DFT results

PBEsol predicts that zirconium tantalum titanium silicide (ZrTaTi6Si8) (Pmm2, No. 25) has an atomic volume of 15 Å³/atom.
PBEsol gives LaYO3 (lanthanum yttrium oxide) (P-3m1, No. 164) (+3% biaxial strain parallel to (0001)) an atomic volume of 15 Å³/atom.
SevenNet-l3i5+D3(BJ) (machine-learned potential) predicts that zinc tantalum oxide (Zn4Ta2O9) (P-3c1, No. 165) (+3% biaxial strain parallel to (10-10)) has an atomic volume of 12 Å³/atom.
LDA gives magnesium lutetium oxide (MgLu2O4) (I4/mmm, No. 139) (pressure: 1.5 GPa) an atomic volume of 11 Å³/atom.
PBE gives Ba2TiSnO6 (P4/mmm) (+0.5% biaxial strain in the (001) plane) an atomic volume of 14 Å³/atom.
PET-OMat-S (machine-learned potential) predicts that orthorhombic chromium arsenide (-2.4% biaxial strain parallel to (100)) has an atomic volume of 15 Å³/atom. Measurements on unstrained CrAs (Pnma) find a volume of 15.57 Å³/atom (diffraction).
PET-MAD-S 1.6 (machine-learned potential) predicts that rhenium molybdenum oxide (Re2MoO9) (P4/mmm, No. 123) has an atomic volume of 13 Å³/atom.
LDA predicts that zirconium vanadium selenide (ZrVSe4) (Pc, No. 7) has an atomic volume of 21 Å³/atom.
PBE gives Si6C5Ge (Cm, No. 8) an atomic volume of 12 Å³/atom.
PBEsol predicts that Pb2Ge3Si3 (Cm) has an atomic volume of 25 Å³/atom.
PBE gives CaPd5 intermetallic (P6/mmm, No. 191) an atomic volume of 18 Å³/atom. Measurements on it find a volume of 16.15 Å³/atom (diffraction).
rev-vdW-DF2 gives Sc2Ge2Te5 (P-3m1, No. 164) an atomic volume of 29 Å³/atom.
PBE gives α-cristobalite silica (P41212, No. 92) an atomic volume of 15 Å³/atom. When it is measured, the volume is 14.27 Å³/atom (diffraction).
PBE gives cesium gold copper chloride (CsAuCuCl3) (Ama2, No. 40) an atomic volume of 32 Å³/atom.
PBE+D3 gives Ag2S (silver sulfide) (Pn-3m, No. 224) an atomic volume of 26 Å³/atom. When Ag2S (P21/c) is measured, the volume is 17.97 Å³/atom (diffraction).
PBE+U gives Gd3YFe4O12 (Pm) an atomic volume of 12 Å³/atom.